Calculated properties

DFT-HSE06 run on Fe2GaV [Fm-3m], -2.25% biaxial strain in the (001) plane finished: volume = 11 Å³/atom
DFT-r2SCAN run on Si4C3Ge [I-42m] finished: volume = 13 Å³/atom
TM run on PdSi2 [Pnnm] finished: volume = 15 Å³/atom
SevenNet-0+D3(BJ) (machine-learned potential) run on Bi3SbO4F4 [Cm] finished: volume = 15 Å³/atom
DFT (LDA) run on K2AgSbO4 [I-4], -1% biaxial strain in the (001) plane finished: volume = 17 Å³/atom
AM05 run on SnCdAg2Br6 [R3] finished: volume = 29 Å³/atom
r2SCAN-L run on orthorhombic LaGaO3 [Pnma] (remark: doubtful: the cell isn't fully relaxed) finished: volume = 12 Å³/atom; vs experiment: volume 11.78 Å³/atom (diffraction)
r2SCAN+SOC run on Ti2Ge [I4/mmm] finished: volume = 16 Å³/atom
DFT-r2SCAN run on Ni6In5Sn [R32] finished: volume = 17 Å³/atom
MACE-MPA-0 (machine-learned potential) run on Cd2AgZr [P4/mmm] finished: volume = 21 Å³/atom
Hartree-Fock run on InK3Cl6 [R-3] finished: volume = 34 Å³/atom; vs experiment: InK3Cl6 (P21/c): volume 27.65 Å³/atom (295 K, diffraction)
SCAN+rVV10 run on AlGa2BAs4 [P-42m] finished: volume = 20 Å³/atom
HSE03+SOC run on Al4NSb3 [I-42m], +3% uniaxial strain along [110] finished: volume = 23 Å³/atom
AM05 run on NbScO4 [Cmc2_1], +1.6% (001) biaxial strain finished: volume = 13 Å³/atom
r2SCAN+D3(BJ) run on Ge3S5Se [Cm] finished: volume = 20 Å³/atom
DFT-PBEsol run on ZnCaSSe [Pmm2] finished: volume = 26 Å³/atom
r2SCAN+D3(BJ) run on BeCuAgSiS4 [I-4] finished: volume = 18 Å³/atom
DFT (LDA) run on BeCdSn2As4 [I-4] finished: volume = 24 Å³/atom
MACE-MPA-0 (machine-learned potential) run on GaZnNiSr [R3m] finished: volume = 22 Å³/atom
PET-OMAD-S (machine-learned potential) run on AlIn5N5As [P3m1] finished: volume = 16 Å³/atom
DFT-PBEsol run on B8 MgTe, -3% (11-20) biaxial strain finished: volume = 25 Å³/atom; vs experiment: unstrained MgTe (P63mc): volume 33.00 Å³/atom (diffraction)
PET-OMat-S (machine-learned potential) run on Cu3Au [Pmmm] finished: volume = 13 Å³/atom; vs experiment: Cu3Au (Pm-3m): volume 13.08 Å³/atom (diffraction)
DFT-PBEsol run on cotunnite-type CaF2 finished: volume = 12 Å³/atom; vs experiment: CaF2 (Fm-3m): volume 13.59 Å³/atom (298 K, diffraction)
DFT (LDA) run on InTlCs2F6 [Fm-3m] finished: volume = 19 Å³/atom
DFT-PBEsol run on TiPtZn [P-3m1] finished: volume = 15 Å³/atom
SCAN run on AgAuAl2O4 [P-6m2], at 2.5 GPa finished: volume = 11 Å³/atom
DFT-r2SCAN run on Ga4B2N4AsP [Cm] finished: volume = 12 Å³/atom
PET-MAD-S 1.6 (machine-learned potential) run on ordered In0.4Ga0.6P0.4As0.6 [Imm2], -1% (001) biaxial strain finished: volume = 24 Å³/atom
DFT-PBEsol run on InAl3P3As [Amm2] finished: volume = 22 Å³/atom
revTPSS run on IrSi2 [Fm-3m] finished: volume = 15 Å³/atom
MACE-MPA-0 (machine-learned potential) run on Cu2Pd [C2/m], -1.2% [100] uniaxial strain finished: volume = 13 Å³/atom
DFT-PBEsol run on wolframite-type VInO4 finished: volume = 11 Å³/atom; vs experiment: VInO4 (Cmcm): volume 13.53 Å³/atom (diffraction)